| crystal | space group | system | experiment | method | remark | result |
|---|---|---|---|---|---|---|
| WMo₃N₄ | C2/m, no. 12 | under biaxial strain of -2.4% in the (100) plane | - | r²SCAN | - | lattice constant a 12.54 Å; lattice parameter b 2.784 Å; cell parameter along the c axis 4.831 Å; ρ 11.26 g/cm3; mean nearest-neighbour distance 2.157 Å; strain along the (100) plane normal 1.548 % |
| PbO | - | freestanding sheet, under an in-plane biaxial strain of +1.5% | - | HSE06@PBE | - | calculated lowest direct bandgap 3.952 eV |
| CrTiN₂ | P4/mmm, no. 123 | - | - | SevenNet-l3i5 (machine-learned potential) | - | formation energy per atom -1.09 eV atom⁻¹ |
| MnSi₂ | I4/mcm, no. 140 | - | - | GGA-PBE | without LO-TO splitting | highest phonon wavenumber at q = 0 (without LO–TO splitting) 410 cm^-1 |
| TiWCS | P6̄m2, no. 187 | - | - | GGA-PBEsol | - | density of states within about 0.2 eV of the Fermi energy 0.419 states/eV per atom |
| TiSiO4 | P2 | -3.6% uniaxial strain along [010] | - | r²SCAN | doubtful | orientationally averaged effective hole mass (harmonic average) 2.240 mₑ |
| HfZrSn₂S₈ | Pm, no. 6 | under biaxial strain of +2% in the (001) plane | - | r²SCAN+D3(BJ) | - | orientationally averaged effective hole mass (harmonic average) 0.665 mₑ |
| In₂BrI | Cm, no. 8 | under biaxial strain of -2% in the (001) plane | - | PET-OMAD-S (machine-learned potential) | - | volume per atom 31.9 A^3/atom |
| SmAuSi | P4/nmm, no. 129 | - | - | LDA | - | magnetic moment 2.03 μ_B/atom |
| vacancy-ordered double perovskite Cs₂SnCl₆ | Fm3̄m, no. 225 | under biaxial strain of +2% in the (001) plane, other dimensions fixed | unstrained Cs2SnCl6 (vacancy-ordered double perovskite, Fm-3m): highest zone-centre phonon 308 cm⁻¹ (powder, Raman spectroscopy) | GGA-PBEsol | without LO-TO splitting | highest phonon wavenumber at q = 0 (without LO–TO splitting) 282 cm^-1 |
| Li₂TaNbO₆ | Fm3̄m, no. 225 | - | - | MACE-MPA-0 (machine-learned potential) | - | volume per atom 12.6 A^3/atom |
| HfZr₃O₈ | C2/m, no. 12 | external pressure of 16 GPa | - | LDA | - | conduction-band effective mass 0.68 mₑ |